orthorhombic Ca3Y [Cmmm], under an applied pressure of 4 GPa by r2SCAN => V/N 34.2 Å³ per atom
trigonal ZrTaNb [P3m1], -3.6% equibiaxial strain in (0001) by r2SCAN => reflectivity at 589 nm 59.47 %, imaginary refractive index (589 nm) 3.423, index of refraction at 193 nm 1.125, imaginary refractive index (193 nm) 2.951
rhombohedral Sc2SeTe2 [R-3m], +2.4% equibiaxial strain in (0001) by r2SCAN+rVV10 => strain energy 9.613 meV atom⁻¹, avg. in-plane stress (+ = tension) 2.251 GPa
cubic TaPd [Pm-3m] by LDA+SOC => E_f -0.03 eV atom⁻¹
orthorhombic MoPd4Ag [Pmmm], +2.4% equibiaxial strain in (010) by EAM (force field) => strain energy 4.457 meV atom⁻¹, avg. in-plane stress (+ = tension) 1.718 GPa
tetragonal Co3Ni5 [P4/mmm] by PBEsol => crystal density 9.408 g/cm³, ⟨dNN⟩ 2.435 Å, length of lattice vector a 2.436 Å, length of lattice vector c 13.98 Å, average Ni-site bond length (12 nearest neighbors) 2.451 Å
monoclinic Mn2CoS2O4 [Cm], +0.8% [010] uniaxial strain by PBEsol+DMFT => calculated band gap Eg 0.00 eV
Mn2Ir2Co2GaSi [P-4m2] by PBEsol => E_f -0.37 eV atom⁻¹
CGe13Si2 [P3m1] by r2SCAN => E_f 0.19 eV atom⁻¹
tetragonal PbSnTe2 [P4/mmm], -2.25% equibiaxial strain in (001) by LDA => calculated band gap Eg 0.00 eV
CoPt4Ge3 [I4/mmm] by PBEsol+DMFT => calculated band gap Eg 0.00 eV
orthorhombic manganese(II) selenate [Cmcm], -1.5% equibiaxial strain in (001) by r2SCAN => largest atomic spin magnetic moment 4.556 Bohr magnetons, strain energy 2.633 meV atom⁻¹, avg. in-plane stress (+ = tension) -1.932 GPa [observed: unstrained MnSeO4 (α, NiSO4 type, Cmcm): ordered moment = 4.76 μB (for Mn, 5 K, neutron diffraction)]
tetragonal WPt4Ag3 [I4/mmm] by TM => V/N 15.7 Å³ per atom
trigonal Au4Ga3Bi3 [P3m1], -0.5% equibiaxial strain in (0001) by HSE06 => near-Fermi-level density of states (DOS, window half-width ≈ 0.2 eV) 0.342 states/eV per atom, strain energy 0.304 meV atom⁻¹, avg. in-plane stress (+ = tension) -0.487 GPa
orthorhombic In3GaTe4 [Pmmm], -0.8% [010] uniaxial strain by r2SCAN => V/N 29.0 Å³ per atom
IrPtCo6Si4 [Pm], -1% biaxial strain in the (001) plane by PBEsol => maximum distance from Ir to its first-shell neighbors 2.713 Å, lattice strain perpendicular to the (001) planes 1.121 %
Cd2Zn4S2TeSe3 [Cm], +1% uniaxial strain along [001] by Stillinger-Weber (force field) => V/N 24.6 Å³ per atom
rhombohedral W2Se3Te [R3m] by rVV10 => crystal density 8.963 g/cm³, ⟨dNN⟩ 2.610 Å, length of lattice vector a 3.414 Å, length of lattice vector c 40.31 Å, average W-site bond length (6 nearest neighbors) 2.625 Å
AgZnSbO4 [I-4] by OFR2 => V/N 15.8 Å³ per atom
orthorhombic Sr2PbS3 [Immm] by r2SCAN => direction-averaged hole mass mh (harmonic mean) 0.471 m₀
monoclinic IrNiAg3Ru2 [Cm] by PBEsol => E_f 0.48 eV atom⁻¹
tetragonal calcium metastannate [I4/mcm] by GAM => V/N 13.1 Å³ per atom [observed: CaSnO3 (Pm-3m): volume = 10.97 Å³/atom (diffraction)]
rhombohedral silver antimony ditelluride [R-3m] by PBEsol => crystal density 7.470 g/cm³, ⟨dNN⟩ 2.965 Å, length of lattice vector a 4.279 Å, length of lattice vector c 20.39 Å, min. NN distance for Ag 2.930 Å [observed: a = 4.295, c = 21.073 Å (neutron powder diffraction); AgSbTe2 (Fm-3m): density = 7.12 g/cm³ (composition may be Ag19Sb29Te52)]
ZnLuAlTe4 [I-4] by LDA => V/N 32.4 Å³ per atom